formula & space group & case & method & remark & result & observed \\
\hline
Ta2AgCu3 & P3m1 & - & SevenNet-0 (machine-learned potential) & - & bulk elastic modulus 132 GPa & - \\
rock-salt ScN & - & - & BLYP & - & mean atomic volume 12 Å³/atom & volume 10.94 Å³/atom (diffraction) \\
rock-salt CrN & - & - & DFT-LDA & not the ground state & theoretical density 6.888 g/cm3; ⟨dNN⟩ 1.996 Å; lattice constant a 3.993 Å; average Cr-site bond length (6 nearest neighbors) 1.996 Å & density 6.1 g/cm³ (NaCl type, X-ray density, X-ray powder diffraction), a = 4.14 Å (fcc metal lattice, 298 K) \\
NbW3S8 & P-6m2 & -3% biaxial strain in the (0001) plane, other dimensions held & GFN1-xTB (tight binding) & - & DOS near EF (about ±0.4 eV) 0.264 states/eV per atom; energy relative to the unstrained structure 21.82 meV/atom; mean in-plane stress (negative in compression) -7.432 GPa & - \\
InBiSb4Se6Te3 & - & two-dimensional crystal, +2.4% in-plane biaxial strain & HSE06@PBE & doubtful & ionization energy 5.7 eV & - \\
Sr2SnTiO6 & P4/mmm & - & r²SCAN & - & formation energy from the elements -3.0 eV per atom & - \\
CaMg2Bi2 & P-3m1 & (0001) plane strained biaxially by -0.5% & PET-OMAD-S (machine-learned potential) & without LO-TO splitting & top zone-centre optical mode 233 cm⁻¹ & - \\
ordered Ga0.2Al0.8P & R3m & - & PET-OMat-S (machine-learned potential) & - & lowest optical phonon frequency at Γ (imaginary shown as negative) 65.21 cm⁻¹ & - \\
Mo2V2S7Se & Pm & uniaxial [001] strain of -1% & PBE+D3(BJ) & - & DOS near EF (about ±0.4 eV) 0.314 states/eV per atom; spin polarization ratio near the Fermi energy -21.55 %; largest atomic spin magnetic moment 0.673 Bohr magnetons; energy relative to the unstrained structure 0.471 meV/atom; uniaxial stress σ (positive in tension) -0.692 GPa & - \\
SrTi2SnO6 & P4/mmm & - & MACE-MPA-0+D3(BJ) (machine-learned potential) & - & lowest optical phonon frequency at Γ (imaginary shown as negative) -163.1 cm⁻¹ & - \\
ScAlO3 & R3m & - & PBE+D3(BJ) & - & mean atomic volume 11 Å³/atom & ScAlO3 (Pnma): volume 9.30 Å³/atom (293 K, diffraction) \\
Mg3Y2As4 & P-43m & - & RPBE & - & mean atomic volume 30 Å³/atom & - \\
B1 AlN & - & - & MACE-MPA-0 (machine-learned potential) & - & bulk elastic modulus 249 GPa & bulk modulus 295 GPa (powder, diamond anvil cell equation of state) \\
orthorhombic SiSe2 & Ibam & +1.5% biaxial strain in the (100) plane & HSE06@PBE & - & calculated minimum direct band gap 2.955 eV & - \\
TiVCo2Si2 & Pmn21 & (001) plane strained biaxially by -0.75% & r²SCAN & - & DOS near EF (about ±0.4 eV) 0.698 states/eV per atom; energy relative to the unstrained structure 1.582 meV/atom; mean in-plane stress (negative in compression) -2.832 GPa & - \\
TaSnSe4 & - & two-dimensional crystal & r²SCAN & - & DOS near EF (about ±0.2 eV) 0.404 states/eV per atom & - \\
Sr2TiTaO6 & P4/mmm & - & GGA-PBE & - & formation energy from the elements -3.1 eV per atom & - \\
ordered Hf0.5Zr0.5N & P4/mmm & - & r²SCAN & - & bulk elastic modulus 277 GPa & - \\
Sr2HfSnO6 & Fm-3m & - & r²SCAN & - & mean atomic volume 14 Å³/atom & - \\
Ga4Te2SeS & P3m1 & - & PBE+D3(BJ) & - & calculated minimum direct band gap 0.304 eV & - \\
ZrN & P63/mmc & ε = +1% along [0001], all other strain components zero & SevenNet-l3i5 (machine-learned potential) & - & energy relative to the unstrained structure 1.738 meV/atom; uniaxial stress σ (positive in tension) 4.499 GPa & - \\
MnSiF6 & P4/mmm & keeping the MgSiF6 lattice & rev-vdW-DF2 & - & total magnetic moment per atom 0.6 μ_B/atom & - \\
Li2NiAlO4 & C2/m & (001) plane strained biaxially by -3% & PET-OMat-S (machine-learned potential) & - & energy relative to the unstrained structure 7.495 meV/atom; mean in-plane stress (negative in compression) -3.318 GPa & - \\
ordered Hf0.25Ti0.75O2 & Cm & +4.5% shear deformation between [100] and [010] & GGA-PBEsol & - & ⟨dNN⟩ 1.871 Å; shortest center-to-vertex distance in the Ti coordination polyhedron 1.737 Å; longest Ti–neighbour distance in the first coordination sphere 2.136 Å & - \\